Within DFT (r2SCAN), hafnium titanium phosphide (HfTiP) (space group P6̄2m, hexagonal) ([112̄0] axis strained uniaxially by +1%) (remark: doubtful: two programs disagree under PBEsol) is found to have an extinction coefficient at 589 nm of 3.921.

MgSSeZn (space group P2/m, monoclinic) (P = 9 GPa) was studied in DFT (PBEsol), where its volume equals 16.3 Å³/atom.

barium bismuth selenide (Ba₆Bi₃Se₂) (space group I4/mmm, tetragonal) was studied in r2SCAN+rVV10, where its density of states within about 0.4 eV of the Fermi level equals 0.304 states/eV per atom.

Within r2SCAN+D3(BJ), C₆H₃F₃ (space group C2/c, monoclinic) (remark: without LO-TO splitting) is found to have a top optical phonon of 3233 cm-1.

Within DFT (PBEsol), intermetallic Nb₄Ta₃Mo₂ (space group P3̄m1, trigonal) (P = 4 GPa) is found to have a volume of 16.7 Å³/atom.

Within SevenNet-0 (machine-learned potential), intermetallic BaNi₂Ga₅ (space group Immm, orthorhombic) is found to have a bulk modulus of 60 GPa.

F₆Hg₂Mn₂O (space group Fd3̄m, cubic) was studied in DFT (r2SCAN), where its calculated gap between filled and empty bands at the mesh's k-points, which can be wider than the band gap (0 if under 0.1 eV) equals 0.00 eV.

F₂MnS₆ (space group C2/m, monoclinic) (FM ordering) was studied in r2SCAN+rVV10, where its net moment equals 0.56 μB/atom.

C₇H₃F₂As (space group P2₁/m, monoclinic) was studied in DFT-LDA, where its mean electron mass equals 2.78 m_e.

Pt7Cu (space group Fm-3m) (+2% uniaxial strain along [111]) was studied in GFN1-xTB (tight binding), where its volume equals 16.8 Å³/atom. Experiment gives unstrained Pt7Cu (Fm-3m) a volume of 14.77 Å³/atom (diffraction).

rubidium silver fluoride (RbAg₃F₆) (space group Cmmm, orthorhombic) was studied in WC, where its calculated band gap equals 0.00 eV.

As₂BiInSe₂Te₄ (space group Pm, monoclinic) was studied in DFT-LDA (remark: doubtful: it includes the strain energy of another functional's geometry), where its energy of formation equals -0.10 eV/atom.